Simulation summary

monoclinic Ti$_{6}$Li$_{2}$ZnSn$_{3}$ [#12] by PBEsol => theoretical density 5.961 g/cm³, average nearest-neighbour interatomic distance 2.795 Å, a-axis lattice constant 10.12 Å, unit cell dimension b 5.658 Å, unit-cell parameter c 7.039 Å, angle β between the conventional lattice vectors a and c 92.78 degrees
tetragonal Sc$_{2}$ZrZn$_{3}$ [#123] by r2SCAN => theoretical density 5.671 g/cm³, average nearest-neighbour interatomic distance 2.874 Å, a-axis lattice constant 3.319 Å, unit-cell parameter c 10.03 Å, mean first-shell distance ⟨R⟩ for the Zn site 3.031 Å
Sc2AlIn [Fm-3m] by r2SCAN => theoretical density 4.620 g/cm³, average nearest-neighbour interatomic distance 3.002 Å, a-axis lattice constant 6.932 Å, average Al-site bond length (8 nearest neighbors) 3.002 Å
monoclinic Sn$_{4}$Se$_{3}$S$_{3}$ [#10] by r2SCAN+rVV10 => theoretical density 5.461 g/cm³, average nearest-neighbour interatomic distance 2.684 Å, a-axis lattice constant 6.789 Å, unit cell dimension b 3.923 Å, unit-cell parameter c 9.472 Å, angle β between the conventional lattice vectors a and c 103.1 degrees
ZnHgTi2O6 [R3] by HSE06 => theoretical density 6.782 g/cm³, average nearest-neighbour interatomic distance 1.929 Å, a-axis lattice constant 5.190 Å, unit-cell parameter c 14.41 Å, mean bond length at the Zn site for 6-fold coordination 2.168 Å, mean bond length at the Hg site for 6-fold coordination 2.379 Å
orthorhombic LaNi$_{4}$Al [#65] by r2SCAN => theoretical density 7.574 g/cm³, average nearest-neighbour interatomic distance 2.529 Å, a-axis lattice constant 5.153 Å, unit cell dimension b 8.467 Å, unit-cell parameter c 4.026 Å, average Al-site bond length (8 nearest neighbors) 2.475 Å
CaNiZn4 [P-6m2] by r2SCAN => theoretical density 6.166 g/cm³, average nearest-neighbour interatomic distance 2.610 Å, a-axis lattice constant 5.236 Å, unit-cell parameter c 4.087 Å, mean first-shell distance ⟨R⟩ for the Zn site 2.577 Å
orthorhombic WIrRh$_{2}$ [#63] by r2SCAN => theoretical density 17.04 g/cm³, average nearest-neighbour interatomic distance 2.683 Å, a-axis lattice constant 5.468 Å, unit cell dimension b 9.509 Å, unit-cell parameter c 4.362 Å, mean bond length at the Ir site for 12-fold coordination 2.717 Å
monoclinic NaLiRb$_{2}$S$_{2}$ [#5] by PBEsol => theoretical density 2.539 g/cm³, average nearest-neighbour interatomic distance 2.653 Å, a-axis lattice constant 7.987 Å, unit cell dimension b 6.484 Å, unit-cell parameter c 6.718 Å, angle β between the conventional lattice vectors a and c 94.97 degrees
orthorhombic TaIrZn [#44] by r2SCAN => theoretical density 16.07 g/cm³, average nearest-neighbour interatomic distance 2.695 Å, a-axis lattice constant 2.845 Å, unit cell dimension b 3.897 Å, unit-cell parameter c 8.174 Å, average Zn-site bond length (12 nearest neighbors) 2.773 Å
SnHg2ZnTe4 [R3m] by r2SCAN => theoretical density 6.309 g/cm³, average nearest-neighbour interatomic distance 2.806 Å, a-axis lattice constant 4.545 Å, unit-cell parameter c 48.37 Å, average Sn-site bond length (4 nearest neighbors) 3.135 Å
rhombohedral PbSb$_{2}$SnO$_{6}$ [#146] by PBEsol => theoretical density 5.913 g/cm³, average nearest-neighbour interatomic distance 2.034 Å, a-axis lattice constant 6.036 Å, unit-cell parameter c 17.77 Å, average Sb-site bond length (6 nearest neighbors) 2.653 Å
cubic CdLaAuGa [#216] by r2SCAN => theoretical density 9.445 g/cm³, average nearest-neighbour interatomic distance 3.092 Å, a-axis lattice constant 7.142 Å, average Cd-site bond length (8 nearest neighbors) 3.092 Å
AgRhS2 [R-3m] by HSE06 => theoretical density 5.900 g/cm³, average nearest-neighbour interatomic distance 2.365 Å, a-axis lattice constant 3.545 Å, unit-cell parameter c 21.33 Å, average Ag-site bond length (2 nearest neighbors) 2.378 Å
trigonal BaLaSi$_{2}$Ge$_{2}$ [#164] by r2SCAN => theoretical density 5.343 g/cm³, average nearest-neighbour interatomic distance 2.739 Å, a-axis lattice constant 4.177 Å, unit-cell parameter c 9.827 Å, average Si-site bond length (3 nearest neighbors) 2.499 Å
inverse Heusler Fe2CoSi [F-43m] by r2SCAN => theoretical density 7.657 g/cm³, average nearest-neighbour interatomic distance 2.410 Å, a-axis lattice constant 5.565 Å, average Si-site bond length (8 nearest neighbors) 2.410 Å [experiment: a = 5.64 Å (polycrystal, 295 K, powder X-ray diffraction)]
tetragonal HfGeP [#129] by r2SCAN => theoretical density 8.929 g/cm³, average nearest-neighbour interatomic distance 2.627 Å, a-axis lattice constant 3.588 Å, unit-cell parameter c 8.152 Å, average Hf-site bond length (9 nearest neighbors) 2.784 Å
orthorhombic LaAg$_{2}$Pt$_{3}$ [#65] by r2SCAN => theoretical density 13.29 g/cm³, average nearest-neighbour interatomic distance 2.771 Å, a-axis lattice constant 5.413 Å, unit cell dimension b 9.511 Å, unit-cell parameter c 4.561 Å, average Ag-site bond length (8 nearest neighbors) 2.763 Å
A15 V$_{3}$Ga by r2SCAN => theoretical density 6.881 g/cm³, average nearest-neighbour interatomic distance 2.447 Å, a-axis lattice constant 4.754 Å, average Ga-site bond length (12 nearest neighbors) 2.657 Å [experiment: density 6.6 g/cm³ (A15 (Cr3Si type)), a = 4.816 Å (A15)]
triclinic SnSi$_{2}$P$_{3}$ [#1] by r2SCAN+rVV10 => theoretical density 3.288 g/cm³, average nearest-neighbour interatomic distance 2.304 Å, a-axis lattice constant 6.310 Å, unit cell dimension b 6.311 Å, unit-cell parameter c 8.121 Å, mean bond length at the Sn site for 3-fold coordination 2.528 Å
CsKTe [R-3m] by r2SCAN => theoretical density 3.147 g/cm³, average nearest-neighbour interatomic distance 3.591 Å, a-axis lattice constant 6.017 Å, unit-cell parameter c 30.26 Å, average Te-site bond length (8 nearest neighbors) 3.720 Å
tetragonal CuAlBr$_{4}$ [#82] by PBEsol => theoretical density 3.958 g/cm³, average nearest-neighbour interatomic distance 2.341 Å, a-axis lattice constant 5.746 Å, unit-cell parameter c 10.42 Å, average Br-site bond length (2 nearest neighbors) 2.373 Å
orthorhombic PrMn$_{2}$SiGe [#63] by PBEsol => theoretical density 7.360 g/cm³, average nearest-neighbour interatomic distance 2.485 Å, a-axis lattice constant 5.537 Å, unit cell dimension b 10.35 Å, unit-cell parameter c 5.534 Å, mean bond length at the Si site for 5-fold coordination 2.371 Å
cubic CsRbCdZnF$_{6}$ [#216] by HSE06 => theoretical density 5.225 g/cm³, average nearest-neighbour interatomic distance 2.288 Å, a-axis lattice constant 8.656 Å, mean bond length at the Rb site for 12-fold coordination 3.062 Å, mean bond length at the Cs site for 12-fold coordination 3.062 Å